SevenNet-0 (machine-learned potential) predicts that Ba2ZrS2Te2 in I4/mmm (under uniaxial strain of +1.5% in the [001] direction) has an atomic volume of 32.7 Å^3/atom. r2SCAN gives Ta4AlW5 in P4/mmm (-2.4% (100) biaxial strain) an atomic volume of 16.1 Å^3/atom. r2SCAN predicts that VCrIr6 in P4/mmm has an atomic volume of 13.8 Å^3/atom. r2SCAN gives Mg2PbHg4Te7 in R3m an atomic volume of 36.6 Å^3/atom. HSE06+D3 predicts that CTe2 in Pnma has an atomic volume of 38.0 Å^3/atom. PBEsol gives Sn6GeSi5 in P3m1 (+0.75% biaxial strain in the (11-20) plane) an atomic volume of 27.2 Å^3/atom. PBEsol predicts that Ba3ScTi2O9 in P-3m1 has an atomic volume of 13.1 Å^3/atom. MACE-MPA-0 (machine-learned potential) gives C15 PuNi2 an atomic volume of 15.1 Å^3/atom. When it is measured, the volume is 15.29 Å³/atom (diffraction). PET-OMat-S (machine-learned potential) predicts that FeZn13 in C2/m has an atomic volume of 14.7 Å^3/atom. In the lab, FeZn13 (C2/m) shows a volume of 14.66 Å³/atom (293 K, diffraction). HSE06+D3(BJ) gives C10H6N2O4 in P-1 (1.5 GPa) an atomic volume of 9.3 Å^3/atom. Experimentally, C10H6N2O4 (P-1) at ambient pressure has a volume of 10.78 Å³/atom (diffraction). r2SCAN gives TaNiGe in P4/nmm an atomic volume of 14.1 Å^3/atom. PBEsol gives MnSn2 in I4/mcm an atomic volume of 18.7 Å^3/atom. Experiment gives it a volume of 20.13 Å³/atom (diffraction). PBEsol predicts that Y3Al in Pm-3m has an atomic volume of 26.2 Å^3/atom. PBEsol predicts that Sr2N2S in C2/c has an atomic volume of 19.7 Å^3/atom. PET-OMat-S (machine-learned potential) gives Pt8Sn in I4/mmm (-1.6% (110) biaxial strain) an atomic volume of 16.0 Å^3/atom. r2SCAN predicts that L12 Ni3Pt in Pm-3m has an atomic volume of 11.9 Å^3/atom. HSE06 gives Fe3Sn in P6_3/mmc (+1% (10-10) biaxial strain) (remark: doubtful: the cells may differ in a second way, such as a distortion that only some of them made, so their differences needn't come from the stated change) an atomic volume of 14.9 Å^3/atom. As measured, unstrained Fe3Sn (P63/mmc) has a volume of 13.98 Å³/atom (diffraction). PET-OMat-S (machine-learned potential) gives Sr3Pb3N2Bi2 in P-3m1 (at 4 GPa) an atomic volume of 26.1 Å^3/atom. MACE-MPA-0 (machine-learned potential) predicts that Ir7Ni2 in P-31m has an atomic volume of 13.8 Å^3/atom. PBEsol predicts that Ti3AuIn2 in P4/mmm (-1.5% (001) biaxial strain) has an atomic volume of 17.5 Å^3/atom. r2SCAN gives tetragonal Cu3AsS4 (6 GPa) an atomic volume of 17.0 Å^3/atom. Experiment gives Cu3AsS4 (Pmn21) at ambient pressure a volume of 18.37 Å³/atom (diffraction). r2SCAN+D3(BJ) gives ZnTeSe2 in C2/m an atomic volume of 23.4 Å^3/atom. PBEsol gives ordered Sn0.75Ge0.25Se in R3m (under uniaxial strain of +0.5% in the [0001] direction) an atomic volume of 25.9 Å^3/atom. r2SCAN predicts that Bi2RuFeO6 in P4/mmm has an atomic volume of 12.2 Å^3/atom. Stillinger-Weber (force field) predicts that Cd3Zn3Se5Te in P3m1 has an atomic volume of 26.0 Å^3/atom. r2SCAN gives FeCu12In3 in P4/mmm (under uniaxial strain of +1.5% in the [100] direction) an atomic volume of 13.3 Å^3/atom. PET-OMat-S (machine-learned potential) predicts that PrNiSi in P4/nmm has an atomic volume of 19.4 Å^3/atom. PET-MAD-S 1.6 (machine-learned potential) predicts that RaN2 in C2/c (-1.5% biaxial strain in the (010) plane) has an atomic volume of 20.3 Å^3/atom. PBEsol predicts that Ti2SnN in P63/mmc (+1% biaxial strain in the (0001) plane) has an atomic volume of 14.4 Å^3/atom. r2SCAN predicts that Te in Pm-3m has an atomic volume of 32.4 Å^3/atom. Experimentally, Te (P3221) has a volume of 33.77 Å³/atom (diffraction). PBEsol gives Y3InS6 in Cmc2_1 an atomic volume of 22.8 Å^3/atom. PET-OMat-S (machine-learned potential) gives W an atomic volume of 16.2 Å^3/atom. Measurements on it find a volume of 15.85 Å³/atom (diffraction).